K2NiF4 (I4/mmm): calculated and measured properties

Lattice constant c: calculated: GGA-PBE 13.23 Å; GGA-PBEsol 12.95 Å | lab: 13.076 Å (tetragonal, X-ray powder diffraction); 13.04 Å (K2NiF4 type, 80 K); 13.088 Å (K2NiF4 type)
Néel temperature: calculated: r²SCAN+U 78 K; r²SCAN+U fit to orders, Monte Carlo 79 K; r²SCAN linear response, Monte Carlo 121 K | lab: 97.1 K (neutron diffraction); 97 K (tetragonal, three-dimensional ordering)
Bulk modulus: calculated: r²SCAN+U 55 GPa; r²SCAN+rVV10 59 GPa | lab: 56.3 GPa (powder, 298 K, high-pressure XRD)
Volume: calculated: SevenNet-l3i5 (machine-learned potential) 15.74 Å³/atom; r²SCAN+rVV10 14.65 Å³/atom; GGA-PBE 15.62 Å³/atom; GGA-PBEsol 14.7 Å³/atom; SevenNet-0 (machine-learned potential) 15.8 Å³/atom; r²SCAN 14.88 Å³/atom; HSE 15.25 Å³/atom; DFT-LDA 13.74 Å³/atom; r²SCAN+U 14.98 Å³/atom; MACE-MPA-0 (machine-learned potential) 15.83 Å³/atom; PBE+U 15.56 Å³/atom; PET-OMat-S (machine-learned potential) 15.65 Å³/atom | lab: 15.06 Å³/atom (diffraction); 14.99 Å³/atom (diffraction)
Lattice constant a: calculated: GGA-PBE 4.065 Å; GGA-PBEsol 3.983 Å | lab: 4.01 Å (298 K, powder X-ray diffraction); 4.006 Å (tetragonal, X-ray powder diffraction); 4.01 Å (K2NiF4 type)